First-principles data

When MnCr2S4 (Fd-3m) is measured, the saturation moment per atom is 0.181 μB (spinel, 4.2 K, at 10 kOe).
Task: estimate the PBEsol result for joegoldsteinite (MnCr2S4) (remark: not the ground state).
Answer: net spin moment 1.6 μB per atom

Task: estimate the LDA result for Hf2Au (space group I4/mmm) (-1.5% biaxial strain in the (001) plane).
Answer: mean density of states in a window of roughly ±0.2 eV centred on E_F 0.401 states/eV per atom and mean Fermi velocity ⟨v_F⟩ 4.927 10⁵ m/s

Measurements on Cs3Sb2Cl9 (P321) at ambient pressure find an optical gap of 2.96 eV (powder, diffuse reflectance).
Task: estimate the PBEsol result for α-Cs3Sb2Cl9 (space group No. 150) (at 8 GPa).
Answer: calculated bandgap 1.6 eV

Q: What does PBEsol give for rhombohedral ZnSiN2 (space group No. 160) (+0.5% biaxial strain in the (0001) plane)?
A: The atomic volume is 11 Å³ per atom.

Q: What does HSE06@PBE give for a sheet of HfS2?
A: The ionization energy is 7.0 eV.

Task: estimate the PBEsol result for tetragonal intermetallic Fe6PdNi (space group No. 123) (-4.5% biaxial strain in the (001) plane).
Answer: maximum spin magnetic moment on a single atom 2.669 Bohr magnetons, elastic strain energy 4.302 meV/atom and avg. in-plane stress (+ = tension) -0.884 GPa

Task: estimate the PBE result for monoclinic magnesium cadmium zinc oxide Mg2CdZn2O5 (space group No. 8) (R3m order with 40% unlike pairs).
Answer: atomic volume 13 Å³ per atom

Q: What does PBE give for monoclinic Ga4Sb3As (space group No. 8)?
A: The atomic volume is 28 Å³ per atom.

Task: estimate the MACE-MPA-0 (machine-learned potential) result for CdZn3Se4 (space group Amm2).
Answer: atomic volume 25 Å³ per atom

Task: estimate the PBE+D3 result for cubic double perovskite Sr2AlSbO6 (at 10 GPa).
Answer: calculated bandgap 2.2 eV

Task: estimate the LDA result for hexagonal ZrSiC2 (space group No. 186).
Answer: electron band mass 0.48 m_0

Task: estimate the PBEsol+SOC result for zinc blende SiGe.
Answer: ΔE_f 0.0 eV per atom

Task: estimate the SevenNet-0 (machine-learned potential) result for tetragonal Mg4NSbI2 (space group No. 119).
Answer: atomic volume 25 Å³ per atom

Q: What does PET-MAD-S 1.6 (machine-learned potential) give for HfZrTiN3 (space group Imm2) (-1.5% biaxial strain in the (001) plane)?
A: The elastic strain energy is 7.200 meV/atom and the avg. in-plane stress (+ = tension) is -7.011 GPa.

Task: estimate the SCAN result for WC-type NbN.
Answer: DOS at the Fermi level 0.089 states/eV per atom

Q: What does PBEsol give for trigonal cadmium beryllium selenide Cd2BeSe3 (space group No. 156)?
A: The calculated direct band gap is 0.914 eV.